According to PBEsol, a neutral Nb antisite on the Li site in trigonal lithium niobate (40-atom simulation cell) has a calculated largest energy gap near the Fermi level of 2.426 eV and a calculated energy separation between the highest filled and lowest empty states of 0.044 eV. In the lab, undoped LiNbO3 (R3c) shows a band gap of 4.0 eV (approximate).

According to vdW-DF-cx, Sn on the Sb site (next to 4 Al) in GaAl3PSb2As (No. 6) (substitution level 1/8) has a calculated largest energy gap near the Fermi level of 0.488 eV and a calculated energy separation between the highest filled and lowest empty states of 0.000 eV.

At the HSEsol level, Pb on the Sr site in BST50 (No. 99) (substitution level 1/4) shows a calculated largest energy gap near the Fermi level of 3.253 eV and a calculated energy separation between the highest filled and lowest empty states of 3.253 eV. As measured, Ba0.5Sr0.5TiO3 (alloy, Pm-3m) has an optical gap of 3.2 eV (film, spin-coated at 8000 rpm on Si(100), annealed 850 C, reflectance Tauc plot).

According to GFN1-xTB (tight binding), As substituting for S (site 1 of 3) in Mo2S3Se (P3m1) (1 in 12) has a calculated largest energy gap near the Fermi level of 0.864 eV and a calculated energy separation between the highest filled and lowest empty states of 0.000 eV. When Mo2S3Se (alloy, P63/mmc) is measured, the optical gap is 1.79 eV (1 layer, photoluminescence).

According to PBE+D3(BJ), GeSi2N4 (Cc) has a calculated largest energy gap near the Fermi level of 3.543 eV and a calculated energy separation between the highest filled and lowest empty states of 3.543 eV.

At the HSE06@PBE level, gallium nitride shows a calculated largest energy gap near the Fermi level of 2.909 eV and a calculated energy separation between the highest filled and lowest empty states of 2.909 eV. Experimentally, it has a band gap of 3.34 eV.

According to HSE06@PBE, Pb4SnSe2Te3 (No. 8) has a calculated largest energy gap near the Fermi level of 0.637 eV and a calculated energy separation between the highest filled and lowest empty states of 0.637 eV.

At the HSE06@PBE level, a neutral In antisite on the Ga site in In2Ga2Al3P7 (No. 119) (28-atom simulation cell) shows a calculated largest energy gap near the Fermi level of 2.229 eV and a calculated energy separation between the highest filled and lowest empty states of 2.229 eV.

According to r²SCAN, IGZO (No. 160) (at a (0001) biaxial strain of +0.8%, indices referred to the ordered structure's axes) has a calculated largest energy gap near the Fermi level of 1.747 eV and a calculated energy separation between the highest filled and lowest empty states of 1.747 eV. In experiments on unstrained InGaZnO4 (R-3m), the band gap is 3.5 eV (single crystal).

According to PBE, Zn substituting for Al in α-RbAlF4 (P4/mbm) (1 in 4) has a calculated largest energy gap near the Fermi level of 6.497 eV and a calculated energy separation between the highest filled and lowest empty states of 0.041 eV.

At the PBE level, GaAlAs2 (No. 8) (-0.8% (100) biaxial strain ({0001} of the parent hexagonal lattice)) shows a calculated largest energy gap near the Fermi level of 0.978 eV and a calculated energy separation between the highest filled and lowest empty states of 0.978 eV.

At the HSE06@PBE level, Te6O11Br2 (Cmcm) shows a calculated largest energy gap near the Fermi level of 3.641 eV and a calculated energy separation between the highest filled and lowest empty states of 3.641 eV.

According to HSE03, zinc-blende titanium carbide (No. 216) has a calculated largest energy gap near the Fermi level of 0.922 eV and a calculated energy separation between the highest filled and lowest empty states of 0.922 eV.

At the r²SCAN level, ScGe2SbTe5 (No. 156) shows a calculated largest energy gap near the Fermi level of 0.366 eV and a calculated energy separation between the highest filled and lowest empty states of 0.366 eV.

At the PBE level, P on the C site (site 6 of 6) in TiSiC2 (No. 156) (substitution level 1/18) shows a calculated largest energy gap near the Fermi level of 1.117 eV and a calculated energy separation between the highest filled and lowest empty states of 0.000 eV.

At the HSEsol level, a neutral Te vacancy in alpha-GeTe (R3m) (32-atom cell) (remark: doubtful: the step to a band edge, which was taken from another method's bands, may not hold here) shows a calculated largest energy gap near the Fermi level of 0.528 eV and a calculated energy separation between the highest filled and lowest empty states of 0.528 eV. Experimentally, undoped GeTe (R3m) has an optical gap of 0.8 eV (crystalline, approximate absorption edge, probably Burstein-shifted above the true gap).

According to PBE+U, a neutral Li antisite on the Cr site in lithium chromium titanate (No. 74) (28-atom simulation cell) (remark: doubtful) has a calculated largest energy gap near the Fermi level of 1.045 eV.

According to HSE06@PBE, a neutral Sn antisite on the Si site (next to 1 Si and 3 Sn) in Sn3Si5 (No. 215) (32-atom simulation cell) has a calculated largest energy gap near the Fermi level of 0.854 eV and a calculated energy separation between the highest filled and lowest empty states of 0.854 eV.

At the PBEsol level, Hg on the Al site (next to 4 As) in Ga3Al3P2As4 (No. 8) (16.7% Hg doping) shows a calculated largest energy gap near the Fermi level of 0.503 eV and a calculated energy separation between the highest filled and lowest empty states of 0.000 eV.

According to HSE06@PBE, a neutral O vacancy (3-fold site) in kyawthuite (BiSbO4) (C2/c) (36-atom cell) has a calculated largest energy gap near the Fermi level of 2.917 eV and a calculated energy separation between the highest filled and lowest empty states of 2.917 eV.

According to PBE, Al3NO3 (No. 166) has a calculated largest energy gap near the Fermi level of 4.059 eV and a calculated energy separation between the highest filled and lowest empty states of 4.059 eV.

At the PBE+D3 level, a neutral Na antisite on the Li site in LiNaAg2O2 (No. 15) (24-atom simulation cell) shows a calculated largest energy gap near the Fermi level of 1.068 eV and a calculated energy separation between the highest filled and lowest empty states of 1.068 eV.

At the HSE06@PBE level, P on the As site in chalcopyrite magnesium silicon arsenide (No. 122) (substitution level 1/16) shows a calculated largest energy gap near the Fermi level of 1.795 eV and a calculated energy separation between the highest filled and lowest empty states of 1.795 eV. In the lab, undoped MgSiAs2 (I-42d) shows a band gap of 1.83 eV.

According to PBE, a neutral As vacancy defect in Al2AsP (No. 115) (32-atom simulation cell) has a calculated largest energy gap near the Fermi level of 0.355 eV and a calculated energy separation between the highest filled and lowest empty states of 0.000 eV.